Computed values

crystal  symmetry  case  method  remark  result  measured
(100) TiHfN surface  Pmn2₁  4.7 Å thick film  PW91  -  E_surf 2.5 J/m2  -
(101̄0) VSc₂N₃ surface  P3̄m1  13.3 Å thick film  r2SCAN+D3(BJ)  -  electron work function 2.9 eV  -
Co  Fm-3m  neutral C interstitial, 27-atom cell  GGA-PBEsol  -  largest displacement of a host atom 0.094 Å  -
WRu  Amm2  -  GGA-PBEsol  doubtful: the average over energy may be far from the value at the Fermi level itself, and can even change the other way  density of states N(E) averaged over approximately E_F ± 0.4 eV 0.779 states/eV per atom  -
(112̄0) AlGa₂N₃ surface  P3m1  9.5 Å thick film  GGA-PBEsol  -  calculated smallest valence-to-conduction band gap at the same k-point 1.927 eV  AlGa2N3 (alloy, P63mc): band gap 4.09 eV (film, photoluminescence peak)
(110) 3C-gallium(III) phosphide surface  -  11.5 Å thick film  SevenNet-l3i5 (machine-learned potential)  -  E_surf 0.7 J/m2  surface energy 1.5 J/m² (single crystal, (110) face, indentation bend fracture)
PbTl  R3̄m  Ga incorporated on the Tl sublattice, dopant: Ga, 6.25%  GGA-PBE  -  density of states N(E) averaged over approximately E_F ± 0.4 eV 0.385 states/eV per atom  -
Al₂GaN₃  P3m1  neutral missing N atom (next to 4 Al), 24 atoms per supercell  TASK  doubtful: the moment doesn't fit the electron count, so bands are partly filled on this k-mesh  net magnetic moment of the simulation cell (spin only) 0.625 μ_B; maximum local spin moment 0.043 μ_B  -